Calculated properties

Formula; Symmetry; Case; Method; Remark; Cell volume per atom [Å^3/atom]; lab value
CuGaS2 (copper gallium disulfide); Cc, monoclinic; -; DFT-PBEsol; doubtful: it relaxed to a cell whose proportions differ from the given one's by over 8%; 18.3; CuGaS2 (I-42d): volume 18.75 Å³/atom (diffraction)
TiVRhGa; F-43m; -; DFT-PBEsol; -; 14.1; -
In2BP3; I-4m2, tetragonal; +3% uniaxial strain along [001]; DFT-PBEsol; -; 20.2; -
rock-salt ZrN; Fm-3m; +1.5% uniaxial strain along [111]; vdW-DF3-opt1; -; 12.0; unstrained ZrN (Fm-3m): volume 11.99 Å³/atom (diffraction)
Pb2BaTe3; P-3m1, trigonal; -; MS-B86bl; -; 38.0; -
monoclinic ZrO2; P21/c; at 15 GPa; TM; -; 10.6; ZrO2 (P21/c) at ambient pressure: volume 11.70 Å³/atom (diffraction)
ordered Hg0.5Zn0.5S; R3m, rhombohedral; -; MACE-MPA-0 (machine-learned potential); -; 23.5; -
ordered Sc0.75In0.25N; Cmmm, orthorhombic; +3% biaxial strain in the (001) plane; DFT-r2SCAN; -; 12.3; -